CsGeI2Br (space group Pmmm) ((001) biaxial strain, ε = -1%) was studied in PBE (remark: without LO-TO splitting), where its highest zone-center phonon frequency equals 130 cm⁻¹.
NaCl-type barium selenide ((001) biaxial strain, ε = -0.75%) was studied in PET-OMAD-S (machine-learned potential), where its energy relative to the unstrained cell equals 1.267 meV/atom and its mean in-plane stress, positive in tension equals -0.784 GPa.
3R-tungsten disulfide (space group R3m) was studied in SevenNet-l3i5+D3(BJ) (machine-learned potential), where its bulk modulus equals 64 GPa. Measurements on WS2 (P63/mmc) find a bulk modulus of 61 GPa.
Within PBE, LaAgOSe (space group P3m1) (same cell size and shape as LaAgOTe) (remark: without LO-TO splitting) is found to have a highest zone-center phonon frequency of 268 cm⁻¹.
Ca2Pb3Sn3 (space group P-4m2) (-0.75% biaxial strain in the (001) plane) was studied in PBEsol, where its lattice constant a equals 4.757 Å, its lattice constant c equals 9.611 Å, its density equals 8.077 g/cm³, its mean distance to the nearest neighbour equals 3.360 Å, its shortest distance from Sn to its first shell of neighbours equals 3.358 Å and its longest distance from Sn to its first shell of neighbours equals 3.404 Å.
SRO (space group Cmcm) was studied in PBE (remark: doubtful: it includes the strain energy of another functional's geometry), where its formation energy equals -1.7 eV per atom.
MnVC2 (space group Amm2) was studied in PET-OMat-S (machine-learned potential) (remark: without LO-TO splitting), where its highest zone-center phonon frequency equals 794 cm⁻¹.
Within HSE06@PBE, potassium hexaiodoplatinate (space group Fm-3m) is found to have a theoretical smallest direct gap of 1.145 eV. Measurements on K2PtI6 (P4/mnc) find a band gap of 1.36 eV (powder).
BePdF6 (space group R-3) ((0001) biaxial strain, ε = -3.6%) was studied in HSE06@PBE, where its theoretical smallest direct gap equals 3.744 eV.
ordered Ba0.5Ca0.5HfO3 (space group Amm2) was studied in MACE-MPA-0 (machine-learned potential), where its volume equals 14 Å³ per atom.
Ca6P3Br2Cl (space group P31m) was studied in PBE+D3(BJ), where its mean electron effective mass equals 0.76 electron masses.
Within rSCAN, TaZr3Si3Ge (space group Pm) is found to have a theoretical band gap of 0.0 eV.
ordered Mg0.875Zn0.125O (space group P2/m) was studied in PBE0@PBE, where its theoretical smallest direct gap equals 6.198 eV.
Within PBE+U, EuCu2Zn3 (space group Pnma) is found to have a volume of 18 Å³ per atom.
Within r²SCAN, vanadium dioxide (space group I4/mmm) ((100) biaxial strain, ε = -1%) is found to have a net magnetic moment of 0.3 μB per atom.
Within PET-OMat-S+D3(BJ) (machine-learned potential), Hg2SSe (space group P-4m2) is found to have a bulk modulus of 52 GPa.